compound  space group  case  method  remark  result  experiment
LaFeO2S  P4/mmm, #123  -  SevenNet-l3i5 (machine-learned potential)  without LO-TO splitting  highest-frequency Γ mode without LO–TO splitting 463 1/cm  -
NbWSi4  Amm2, #38  +1.2% biaxial strain in the (010) plane  DFT-r2SCAN  -  length of lattice vector a 4.097 Å; unit cell dimension b 3.275 Å; lattice constant c 12.93 Å; mass per unit volume 7.448 g/cm³; average distance from each atom to its closest neighbor 2.606 Å; shortest Si nearest-neighbour distance 2.573 Å  -
TiVO4  Cmmm, #65  +1% biaxial strain in the (010) plane, other dimensions held  DFT-PBE  -  D(E) averaged from about 0.2 eV below to about 0.2 eV above E_F 0.493 states/eV per atom; spin polarization P close to the Fermi level 99.95 %; largest local magnetic moment (spin contribution) 1.083 Bohr magnetons  -
cubic BP  -  +2.4% biaxial strain in the (001) plane, other dimensions held  GW (G0W0 from PBE)  -  calculated direct band gap 3.976 eV  BP (F-43m): smallest direct gap = 4.25 eV (film, photo- and electroreflectance)